First-principles data

Compound & Symmetry & System & Theory & Theoretical E$_{g}$^dir [eV] & observed \\
\hline
galena (lead(II) sulfide) & Fm$\bar{3}$m & -1.5% biaxial strain in the (001) plane & GW (G0W0@PBE) & 0.562 & unstrained PbS (rocksalt, Fm-3m): smallest direct gap 0.41 eV (300 K) \\
NaCl-type barium selenide & - & -3% uniaxial strain along [111], other dimensions held & GW (G0W0@PBE) & 3.149 & unstrained BaSe (NaCl type, Fm-3m): smallest direct gap 3.66 eV (single crystal, 2 K, direct gap at X point) \\
cubic barium tin oxide & - & at 5 GPa & DFT (PBEsol) & 1.645 & BaSnO3 (cubic perovskite, Pm-3m) at ambient pressure: smallest direct gap 3.57 eV (single crystal, 300 K, STEM-EELS) \\
BeHgZnTe$_{3}$ & P3m1 & - & GW (G0W0@PBE) & 1.205 & - \\
zinc-blende AlAs & F-43m & -3% uniaxial strain along [111], other dimensions held & DFT (PBE) & 1.788 & unstrained AlAs (zincblende, F-43m): smallest direct gap 3.02 eV (300 K) \\
fluorite calcium fluoride & - & - & GW (G0W0@PBE) & 11.00 & smallest direct gap 12.1 eV (far-UV reflectance) \\
ordered Ge$_{0.5}$Si$_{0.5}$C & R3m & +3% biaxial strain in the (0001) plane, other dimensions held & DFT (PBEsol) & 1.735 & - \\
SiGe & P-6m2 & - & GW (G0W0@PBE) & 1.107 & - \\